DFT results

revPBE predicts that VMoO$_{5}$ (#85) has a local spin moment on V of 0.52 Bohr magnetons. In the lab, it shows an ordered moment of 0.41 μB (for V, 2 K, neutron powder diffraction).
HSE06+D3 predicts that covellite CuS has a unit-cell edge length a of 3.750 angstrom and a c lattice constant of 16.117 angstrom. Measurements on CuS (P63/mmc) find a = 3.794, c = 16.341 Å (hexagonal covellite, powder, XRD).